{"formula": "boron subarsenide (B6As)", "xc": "GLLB-SC", "theoretical band gap [eV]": 3.73, "observed": "band gap 3.37 eV (294 K, photoluminescence)"}
{"formula": "SnGe", "sg": "Imm2", "case": "+3.38% shear strain between [010] and [100]", "xc": "SOGGA", "energy relative to the unstrained cell [meV/atom]": 2.386, "shear stress [GPa]": 0.800}
{"formula": "tetragonal AuIn3Sb2Te2", "sg": "P-4m2, no. 115", "case": "cell parameters taken from AgIn3Sb2Te2", "xc": "PBEsol", "theoretical band gap [eV]": 0.00}
{"formula": "rhombohedral CsLi2ScBr6", "sg": "R-3, no. 148", "xc": "PBEsol", "elastic constant C33 [GPa]": 22.22, "elastic constant C44 [GPa]": 4.34, "Poisson's ratio (Hill average)": 0.280, "longitudinal speed of sound in a polycrystal [km/s]": 2.613, "transverse speed of sound in a polycrystal [km/s]": 1.444, "elastic Debye temperature [K]": 149.2}
{"formula": "rhombohedral La6IrO12", "sg": "R-3, no. 148", "case": "uniaxial strain ε = +1.6% along [0001]", "xc": "r2SCAN", "largest spin moment on one atom [μB]": 1.401, "energy relative to the unstrained cell [meV/atom]": 1.917, "uniaxial stress, positive in tension [GPa]": 2.338}
{"formula": "monoclinic MoO2Br2 (molybdenum dioxydibromide)", "sg": "Cc, no. 9", "xc": "r²SCAN+rVV10", "theoretical band gap [eV]": 1.51}
{"formula": "trigonal YAgSeS", "sg": "P3m1, no. 156", "xc": "HSE06", "lowest optical phonon at the zone centre (negative if imaginary) [cm⁻¹]": 15.41}
{"formula": "tetragonal Ba3In2O6", "sg": "I4/mmm, no. 139", "case": "under uniaxial strain of +2% in the [110] direction, other dimensions fixed", "xc": "r²SCAN50", "theoretical smallest direct gap [eV]": 5.637}
{"formula": "monoclinic Cd3SbBrCl2", "sg": "Pm, no. 6", "xc": "r2SCAN", "electron effective mass [m_e]": 0.22}
{"formula": "Sr2CuGa3", "sg": "P-6m2", "xc": "HSE06", "theoretical band gap [eV]": 0.00}
{"formula": "tetragonal BaRhGeSi2", "sg": "I4mm, no. 107", "xc": "HSEsol", "remark": "without LO-TO splitting", "highest zone-center phonon [cm-1]": 322}
{"formula": "Mg2ScWSO5", "sg": "P1", "xc": "r²SCAN+D3(BJ)-ATM", "formation energy [eV/atom]": -2.56}
{"formula": "monoclinic In4Se3S", "sg": "Cm, no. 8", "xc": "r²SCAN+D3(BJ)", "lowest optical phonon at the zone centre (negative if imaginary) [cm⁻¹]": 41.95}
{"formula": "trigonal LaYCN2O2", "sg": "P3m1, no. 156", "case": "P = 15 GPa", "xc": "evGW0@PBEsol", "theoretical smallest direct gap [eV]": 5.652}
{"formula": "tetragonal Ti3HfCN3", "sg": "I4mm, no. 107", "xc": "r2SCAN", "volume [Å³/atom]": 10.3}
{"formula": "Cs2Na2SeTe", "sg": "P4mm", "xc": "PBEsol", "mean electronic relative permittivity": 4.373, "long-wavelength refractive index (mean over directions)": 2.091, "birefringence (extraordinary less ordinary index)": -0.019}
{"formula": "Ca6Si2O", "sg": "Fm-3m", "xc": "PBEsol", "volume [Å³/atom]": 23.6}
{"formula": "orthorhombic Hf2V2CN2", "sg": "Imm2, no. 44", "xc": "LDA", "volume [Å³/atom]": 11.3}
{"formula": "tetragonal VNi5", "sg": "P4/mmm, no. 123", "xc": "PBEsol", "magnetic moment [μB/atom]": 0.34}
{"formula": "geikielite (magnesium titanium trioxide)", "case": "+3% (11-20) biaxial strain, out-of-plane dimension fixed", "xc": "r2SCAN", "remark": "without LO-TO splitting", "highest zone-center phonon [cm-1]": 686, "observed": "unstrained MgTiO3 (R-3): highest zone-centre phonon 714 cm⁻¹ (powder, 293 K, Raman spectroscopy)"}
{"formula": "η-AuSn4", "sg": "Ccce, no. 68", "case": "uniaxial strain ε = +0.8% along [001]", "xc": "HSE06", "volume [Å³/atom]": 25.5, "observed": "unstrained AuSn4 (Aea2): volume 24.84 Å³/atom (diffraction)"}
{"formula": "orthorhombic RbCa2Cl5", "sg": "Immm, no. 71", "xc": "LDA", "remark": "doubtful: it includes the strain energy of another functional's geometry", "formation energy [eV/atom]": -2.50}
{"formula": "tetragonal LaPt2Ge2", "sg": "I4/mmm, no. 139", "xc": "SevenNet-0 (machine-learned potential)", "volume [Å³/atom]": 20.2}
{"formula": "InBrCl2", "sg": "P1", "xc": "r²SCAN+D3(BJ)", "volume [Å³/atom]": 28.3}
{"formula": "tetragonal ZrGe2CuN", "sg": "P4/mmm, no. 123", "xc": "r²SCAN+SOC", "density of states within about 0.2 eV of the Fermi level [states/eV per atom]": 0.319}
{"formula": "tetragonal RuCo2NiSi8", "sg": "P4/mmm, no. 123", "case": "ε_biax = +2% in the (001) plane", "xc": "HSE06", "theoretical band gap [eV]": 0.00}
{"formula": "cubic Ba2LuAsO6", "sg": "Fm-3m, no. 225", "xc": "vdW-DF2", "remark": "doubtful", "hole mass (harmonic mean over directions) [m_e]": 1.617}
{"formula": "BaMgSO", "sg": "Cmcm", "xc": "AM05", "remark": "doubtful: it includes the strain energy of another functional's geometry", "formation energy [eV/atom]": -2.33}
{"formula": "rhombohedral Sc2ZnO4", "sg": "R3m, no. 160", "case": "P = 12 GPa", "xc": "rigid-ion Morse (force field)", "volume [Å³/atom]": 11.6}
{"formula": "orthorhombic Ti2RuAl5", "sg": "Cmmm, no. 65", "xc": "PBEsol", "lowest optical phonon at the zone centre (negative if imaginary) [cm⁻¹]": 114.1}
{"formula": "hexagonal VSi2 (vanadium disilicide)", "sg": "P6222, no. 180", "case": "cell parameters taken from HfSi2", "xc": "r2SCAN", "density of states within about 0.2 eV of the Fermi level [states/eV per atom]": 0.618}
{"formula": "monoclinic Sc2InN3", "sg": "C2/m, no. 12", "xc": "BEEF-vdW", "theoretical smallest direct gap [eV]": 1.176}